HfTaCN [P3m1, #156] was studied in DFT (r2SCAN), where its formation energy equals -0.83 eV per atom.

Within PET-MAD-S 1.6 (machine-learned potential), Hg4ZnSeTe4 [Cm, #8] is found to have a formation energy of -0.30 eV per atom.

Ag3AuSb4Te4 [P-1] (P-1 order with 50% unlike pairs) was studied in DFT-PBEsol, where its formation energy equals -0.01 eV per atom.

WMoNi2 [P4/mmm, #123] was studied in SevenNet-l3i5 (machine-learned potential), where its formation energy equals 0.02 eV per atom.

LiIrF6 [R-3m, #166] was studied in SevenNet-0 (machine-learned potential), where its formation energy equals -1.73 eV per atom.

Within RPA@r2SCAN, tetragonal perovskite KNbO3 is found to have a formation energy of -2.69 eV per atom. Measurements on KNbO3 (orthorhombic perovskite, Amm2) find a formation enthalpy of -1336 kJ/mol (powder, 298 K, oxide melt solution calorimetry with thermochemical cycle).

Ni3Au [Pm-3m, #221] was studied in DFT-PBEsol, where its formation energy equals 0.08 eV per atom.

Within hybrid DFT (HSE06), Nb3MoC4 [I4/mmm] is found to have a formation energy of -0.46 eV per atom.

Within MACE-MPA-0 (machine-learned potential), Hf2AlO [P6_3/mmc, #194] is found to have a formation energy of -1.34 eV per atom.

Within optB86b-vdW, RhCo6Pd [P-6m2, #187] (remark: doubtful: it includes the strain energy of another functional's geometry) is found to have a formation energy of 0.03 eV per atom.

Within DFT-PBEsol, Ni3Ag [I4/mmm, #139] is found to have a formation energy of 0.23 eV per atom.

Within PET-MAD-S 1.6 (machine-learned potential), K2PdH3Cl [Amm2, #38] is found to have a formation energy of -0.70 eV per atom.